{"compound": "RhMo", "space_group": "R3̄m", "system": "-1% equibiaxial strain in (0001)", "method": "DFT (PBE)", "lowest optical phonon frequency at Γ (imaginary shown as negative) [cm^-1]": 113.6}
{"compound": "Ge₈Se₇Te", "space_group": "C2/m", "method": "PET-OMAD-S (machine-learned potential)", "ΔEf [eV atom⁻¹]": -0.22}
{"compound": "ilmenite-type LiNbO3", "space_group": "R-3", "method": "DFT (PBE)", "average volume per atom [Å³ per atom]": 11.6, "observed": "volume 11.26 Å³/atom (diffraction)"}
{"compound": "SnPb₂SSe₂", "space_group": "Immm", "system": "-0.75% [100] uniaxial strain", "method": "DFT (PBE)", "remark": "doubtful: the gap is so narrow that the bands may be crossed or inverted", "calculated min. direct gap [eV]": 0.065}
{"compound": "Nb2Cd3P4", "space_group": "P-43m", "method": "DFT (PBEsol)", "ΔEf [eV atom⁻¹]": -0.01}
{"compound": "Mo₂SeTe₃", "space_group": "P3m1", "method": "DFT (LDA)", "average volume per atom [Å³ per atom]": 23.4}
{"compound": "MoTiSr₂O₆", "space_group": "P4/mmm", "method": "MACE-MPA-0 (machine-learned potential)", "K0 [GPa]": 165}
{"compound": "VCl3", "system": "sheet", "method": "DFT (PBE)", "WF [eV]": 5.84}
{"compound": "Y2AlN3", "space_group": "R3", "method": "DFT (PBEsol)", "remark": "doubtful", "hole effective mass (harmonic mean over directions) [m_e]": 0.878}
{"compound": "ScAlSi2O7", "space_group": "C2", "method": "DFT (r2SCAN)", "lowest optical phonon frequency at Γ (imaginary shown as negative) [cm^-1]": 110.1}
{"compound": "Ti₃HfO₈", "space_group": "Cm", "system": "+2% biaxial strain in (100), no Poisson relaxation", "method": "DFT (PBEsol)", "conduction-band effective mass [m_e]": 0.70}
{"compound": "Ba4ZrO6", "space_group": "R-3c", "method": "rigid-ion Morse (force field)", "average volume per atom [Å³ per atom]": 18.7}
{"compound": "SiSn", "space_group": "Pm-3m", "method": "DFT (PBEsol)", "ρ [g/cm^3]": 5.944, "mean distance to the closest neighbouring atom [Å]": 2.987, "lattice constant a [Å]": 3.449, "minimum nearest-neighbour distance for Sn [Å]": 2.987}
{"compound": "BaSrHfTiO6", "space_group": "Pmmm", "system": "+0.75% uniaxial strain along [001]", "method": "MACE-MPA-0 (machine-learned potential)", "average volume per atom [Å³ per atom]": 13.6}
{"compound": "Al₇GaAs₈", "space_group": "C2/m", "system": "-1.5% [100] uniaxial strain", "method": "PET-OMAD-S (machine-learned potential)", "energy relative to the unstrained structure [meV per atom]": 1.548, "uniaxial stress (tension positive) [GPa]": -1.881}
{"compound": "HgNaP", "space_group": "P6₃mc", "method": "DFT (PBEsol)", "Hill-averaged shear modulus GH [GPa]": 13.37, "aggregate Young's modulus Y (VRH) [GPa]": 35.36, "elastic tensor component C11 [GPa]": 97.31, "elastic tensor component C12 [GPa]": 47.85, "elastic tensor component C13 [GPa]": 5.83, "elastic tensor component C33 [GPa]": 37.68}
{"compound": "Eu8CoGa3", "space_group": "P63mc", "method": "PBE+U", "average volume per atom [Å³ per atom]": 32.0}
{"compound": "In₂CuSbS₂", "space_group": "I4̄m2", "method": "PET-MAD-S 1.6 (machine-learned potential)", "K0 [GPa]": 57}
{"compound": "HfTiS4", "space_group": "P2/m", "method": "PBE+D3(BJ)", "average volume per atom [Å³ per atom]": 19.8}
{"compound": "Sn₃Ge₃Si₄", "space_group": "Imm2", "method": "DFT (PBEsol)", "near-Fermi-level density of states (DOS, window half-width ≈ 0.2 eV) [states/eV per atom]": 0.069}
{"compound": "SnGeO₄", "space_group": "P2/c", "system": "+2% equibiaxial strain in (001)", "method": "DFT (PBE)", "conduction-band effective mass [m_e]": 0.16}
{"compound": "Ge₁₁C", "space_group": "P3m1", "method": "DFT (LDA)", "average volume per atom [Å³ per atom]": 20.6}
{"compound": "ZrTa6C7", "space_group": "R-3m", "method": "PET-OMat-S (machine-learned potential)", "remark": "without LO-TO splitting", "highest phonon wavenumber at q = 0 (without LO–TO splitting) [cm^-1]": 654}
{"compound": "CuPt-ordered In2PAs", "space_group": "R3m", "system": "+1.5% biaxial strain in the (0001) plane", "method": "PET-OMAD-S+D3(BJ) (machine-learned potential)", "energy relative to the unstrained structure [meV per atom]": 4.840, "average in-plane normal stress (+ tensile, − compressive) [GPa]": 1.911}
{"compound": "HfSiC₂", "space_group": "P6₃mc", "method": "AM05", "ΔEf [eV atom⁻¹]": 0.01}
{"compound": "NbHfSr₂O₆", "space_group": "I4/m", "method": "DFT (LDA)", "density of states at the Fermi energy [states/eV per atom]": 0.230}
{"compound": "AlNi₃Fe₃Sb", "space_group": "Amm2", "system": "-0.75% equibiaxial strain in (001)", "method": "DFT (PBEsol)", "first-shell Al bond distance (max.) [Å]": 2.629, "out-of-plane strain normal to (001) [%]": 0.641}
{"compound": "Na₅FBr₄", "space_group": "I4/mmm", "method": "SevenNet-0 (machine-learned potential)", "ΔEf [eV atom⁻¹]": -1.76}
{"compound": "ScBiAl2O6", "space_group": "P4/mmm", "method": "GW (G0W0 from PBEsol)", "calculated bandgap energy [eV]": 3.76}
{"compound": "TiNb4C2N3", "space_group": "R-3m", "method": "DFT (PBE)", "calculated bandgap energy [eV]": 0.00}
{"compound": "CdMn₄O₈", "space_group": "C2/m", "method": "DFT (PBE)", "net magnetic moment μ [μB/atom]": 0.14}
{"compound": "ZnHgSeTe", "space_group": "R3m", "system": "-2% equibiaxial strain in (101̄0)", "method": "DFT (PBEsol)", "average volume per atom [Å³ per atom]": 27.8}